Calculations on As$_\text{Si}$ (site 3 of 3) in orthorhombic barium disilicide (1/16 substitution) with GGA-PBE yield a ΔE$_{sub}$ of -0.2 eV. With PBE+D3(BJ), we obtain for a sheet of InS (C2/m) (2 layers) a computed minimum direct band gap of 2.027 eV. As measured, bulk InS (β, orthorhombic) has a smallest direct gap of 2.58 eV. Calculations on the (11$\bar{2}$0) surface plane of MoTiC (P3m1, no. 156) (4.5 Å thick) with RPBE yield a computed E$_{gap}$ of 0.0 eV. Calculations on the (110) surface plane of Heusler AlNi$_2$Mn (6.1 Å thick) with GGA-PBEsol yield a magnetic moment of 1.0 Bohr magnetons per atom. Calculations on CdLi$_6$Br$_8$ (Fm$\bar{3}$m, no. 225) with PBE+D3(BJ) (remark: doubtful) yield a hole eff. mass (directional harmonic avg.) of 1.183 m0. With DFT-LDA, we obtain for Sb$_\text{Ge}^{×}$ in a sheet of GeSb$_2$Se$_2$Te$_2$ (periodic cell with 28 atoms) a computed largest spacing between adjacent energy levels near the Fermi level of 0.698 eV and a computed energy gap between occupied and unoccupied states of 0.000 eV. Calculations on the (010) surface of NbWGe2Si2 (Cm) (9.8 Å film) with GGA-PBEsol yield an electronic DOS in a window of about ±0.2 eV centered on the Fermi energy of 0.505 states/eV per atom. With r2SCAN meta-GGA, we obtain for ordered Al$_{0.5}$Ga$_{0.5}$Sb$_{0.25}$As$_{0.75}$ (Cmm2, no. 35) a V/N of 24 Å^3/atom. With PBE+D3(BJ), we obtain for an atomically thin sheet of 1T-tin diselenide (P$\bar{3}$m1, no. 164) (number of layers: 5) a hole eff. mass (directional harmonic avg.) of 1.111 m0. With HSE03, we obtain for the (10$\bar{1}$0) surface plane of wurtzite aluminum arsenide (6.9 Å thick) an E$_{vac}$ − E$_{VBM}$ of 5.7 eV. Experiment gives AlAs (F-43m) an ionisation energy of 6 eV. With DFT-LDA, we obtain for the (11-20) surface of Ga2AlPAs2 (P3m1) (7.9 Å film) an E$_{vac}$ − E$_{VBM}$ of 5.3 eV. With PBE+D3(BJ), we obtain for an atomically thin sheet of VTiS$_4$ (P2/m, no. 10) (number of layers: 2) an electronic DOS in a window of about ±0.2 eV centered on the Fermi energy of 0.559 states/eV per atom, a spin polarisation of the electronic states near the Fermi level of 29.31 % and a max. atomic spin moment m$_s$ of 0.462 μB. Calculations on the (11$\bar{2}$0) surface plane of CoRh (P$\bar{6}$m2, no. 187) (7.9 Å thick) with GGA-PBEsol yield an average distance from each atom to its closest neighbor of 2.452 Å, a distance between the top and bottom atomic planes of the slab of 6.551 Å and a minimum nearest-neighbour distance of 2.385 Å. With PBE+D3(BJ), we obtain for a sheet of VSnS4 (P2/m) (2 layers) (remark: doubtful: the cells may differ in a second way, such as a distortion that only some of them made, so their differences needn't come from the stated change) a magnetic moment of 0.1 Bohr magnetons per atom. With GGA-PBEsol, we obtain for the (001) surface of monoclinic ZrO2 (P21/c) (10.6 Å film) an EA of 3.3 eV. When ZrO2 (phase not stated) is measured, the electron affinity is 2.4 eV. With PBE+D3(BJ), we obtain for Se$_\text{W}^{×}$ in WNbS$_3$Se (P3m1, no. 156) (periodic cell with 24 atoms) an electronic DOS in a window of about ±0.4 eV centered on the Fermi energy of 0.505 states/eV per atom. With vdW-DF, we obtain for Sb$_\text{Nb}$ in WNbS$_4$ (P$\bar{6}$m2, no. 187) (1/4 substitution) an electronic DOS in a window of about ±0.4 eV centered on the Fermi energy of 0.240 states/eV per atom. With PET-OMat-S (machine-learned potential), we obtain for the (11-20) surface of InGa2As3 (P3m1) (6.2 Å film) a surface energy σ of 0.5 J/m2. Calculations on the (100) surface plane of vanadium dioxide(R) (4.5 Å thick) with DFT-LDA yield a WF of 5.6 eV. Experimentally, VO2 (P21/c) has a work function of 4.81 eV. Calculations on Vac$_\text{As}^{×}$ in ordered GaP$_{0.5}$Sb$_{0.25}$As$_{0.25}$ (I$\bar{4}$, no. 82) (40-atom supercell, referenced to the pure elements) with PET-MAD-S 1.6 (machine-learned potential) yield a ΔE$_f$ of 3.6 eV. With GGA-PBEsol, we obtain for Al$_\text{Cd}$ (site 2 of 4) in ordered Cd$_{0.8}$Zn$_{0.2}$S$_{0.6}$Se$_{0.4}$ (R3m, no. 160) (25% Al doping) a lattice parameter a of 4.125 Å, a cell parameter along the c axis of 49.28 Å, an avg. dopant–NN distance (4 neighbors) of 2.401 Å and a relative variation of the volume per atom of -3.079 %. Calculations on ordered Cs$_{0.5}$Rb$_{0.5}$TlBi$_2$O$_4$ (C2, no. 5) with GGA-PBE yield a mass density of 6.681 g cm⁻³, an average distance from each atom to its closest neighbor of 2.293 Å, a lattice parameter a of 9.637 Å, a cell parameter along the c axis of 7.899 Å, a conventional unit cell angle β of 95.15 degrees and a mean interatomic distance between rubidium and its 4 nearest neighbouring atoms of 2.876 Å. With r2SCAN meta-GGA, we obtain for Vac$_\text{Te}^{×}$ in MoTaS$_2$Te$_2$ (P$\bar{6}$m2, no. 187) (periodic cell with 24 atoms) an electronic DOS in a window of about ±0.4 eV centered on the Fermi energy of 0.312 states/eV per atom. Calculations on the (100) surface of beta-Ga2O3 (C2/m) (17.9 Å film) with GGA-PBEsol yield an average distance from each atom to its closest neighbor of 1.869 Å, a distance between the top and bottom atomic planes of the slab of 16.08 Å and a minimum nearest-neighbour distance of 1.831 Å. With vdW-DF2, we obtain for a sheet of CrBr3 (R-3) (2 layers) a cleaving energy of 0.3 J/m2. Calculations on Sn$_2$Zn$_6$La$_2$Ge (Amm2, no. 38) with GGA-PBEsol yield an electronic DOS in a window of about ±0.4 eV centered on the Fermi energy of 0.213 states/eV per atom and an enthalpy of mixing ΔH$_{mix}$ from the P$\bar{6}$2m end members La$_2$Zn$_6$Ge$_3$ and La$_2$Zn$_6$Sn$_3$ of 6.867 meV per atom. With GGA-PBE, we obtain for face-centered tetragonal indium a V/N of 27 Å^3/atom. In experiments on it, the volume is 26.14 Å³/atom (diffraction). Calculations on the (11$\bar{2}$0) surface plane of CuPt-ordered Al$_{0.5}$Ga$_{0.5}$As (6.1 Å thick) with PET-OMat-S (machine-learned potential) yield a surface energy σ of 0.7 J/m2. Calculations on the (11$\bar{2}$0) surface plane of AlBNP (P3m1, no. 156) (6.3 Å thick) with GGA-PBE yield a computed minimum direct band gap of 1.904 eV. Calculations on the (110) surface plane of CrMo$_2$ (I4/mmm, no. 139) (6.5 Å thick) with GGA-PBE (remark: doubtful) yield an average distance from each atom to its closest neighbor of 2.550 Å, a distance between the top and bottom atomic planes of the slab of 4.263 Å and a minimum nearest-neighbour distance of 2.499 Å. With LAK, we obtain for TiWO4 (Pc) (remark: doubtful: it includes the strain energy of another functional's geometry) an E$_{form}$ of -2.6 eV per atom. With GFN1-xTB (tight binding), we obtain for Ge$_\text{B}$ (next to 4 N) in B$_4$N$_3$As (Pmm2, no. 25) (12.5% Ge doping) an electronic DOS in a window of about ±0.4 eV centered on the Fermi energy of 0.150 states/eV per atom.